Computed values

Crystal	Symmetry	Case	Functional	Volume [Å³/atom]	experimental value
ordered ZnSn₀.₅Si₀.₅N₂	I4̄	+2% biaxial strain in the (001) plane	r2SCAN+D3(BJ)	12	-
ordered ZrIn₀.₅Al₀.₅	P4/mmm	+0.5% biaxial strain in the (100) plane	HISS	21	-
In₃S₂	C2/m	-	r2SCAN+SOC	25	-
Hf₂NbZn	P4/mmm	-	DFT (LDA)	18	-
Pt₇Ni₂	P3̄1m	at 2.5 GPa	MEAM (force field)	14	-
H₅NBr₂	Imm2	-	PET-OMAD-S+D3(BJ) (machine-learned potential)	15	-
CuAl₃N₂S₂	P4̄m2	-	DFT-PBEsol	14	-
ordered Mg₀.₇₅Hg₀.₂₅S	P4̄3m	-1.5% uniaxial strain along [001]	DFT (LDA)	22	-
CaRh3SnGe	P-6m2	-	SevenNet-0 (machine-learned potential)	19	-
Hf₃Zn₂In	P4/mmm	+0.5% uniaxial strain along [001]	DFT-PBEsol	18	-
Sc₂SiSe	P4/mmm	-	DFT (LDA)	19	-
ZrAu₂Ga	I4/mmm	-	DFT-r2SCAN	18	-
ZrCo₃Si₂	P6/mmm	-	DFT-r2SCAN	13	-
AgZnPO4	I-4	-	PBEsol+U	14	AgZnPO4 (P21/c): volume = 14.08 Å³/atom (296 K, diffraction)
Ti2ZnN	P63/mmc	+2% biaxial strain in the (0001) plane	AM05	13	-
Ga5Al3TeSe7	P3m1	-1.5% biaxial strain in the (0001) plane	rVV10	26	-
CaNiSn₃	I4mm	-	DFT-HSE06	24	-
LaPdCuGa	R3m	-	DFT-PBEsol	20	-
AgCuCdGeS₄	I4̄	-	vdW-DF2	24	-
Cs₄IrO₄	C2/m	-	DFT-r2SCAN	25	-
Rh₃Ga₂Al	P4/mmm	-	PET-OMat-S (machine-learned potential)	14	-
Si3C	P3m1	at 20 GPa	WC	12	-
B2 CoFe	Pm3̄m	-2.4% biaxial strain in the (110) plane	r2SCAN+rVV10	11	unstrained CoFe (Pm-3m): volume = 11.66 Å³/atom (diffraction)
NiPt	Pm-3m	-	DFT-HSE06	13	-
In₄Sb₃Bi	P4̄3m	+1.5% biaxial strain in the (001) plane	BEEF-vdW	39	-
LaTi2CoIr	Cmcm	-	MACE-MPA-0 (machine-learned potential)	19	-
ordered SnSe₀.₅S₁.₅	R3̄m	-	r2SCAN+SOC	25	-
Ti₂MoAlN₂	Imm2	at 8 GPa	DFT-r2SCAN	12	-
LaInSe₃	Pnma	-	DFT-r2SCAN	27	-
ZrNi4Ag	F-43m	+2.4% biaxial strain in the (001) plane	DFT-r2SCAN	13	-
ordered Ti₀.₂Zr₀.₈	R3̄m	-	DFT-r2SCAN	22	-
Sb2Se2Te	R-3m	-2% uniaxial strain along [11-20]	rVV10	30	unstrained Sb2Se2Te (R3m): volume = 28.79 Å³/atom (diffraction)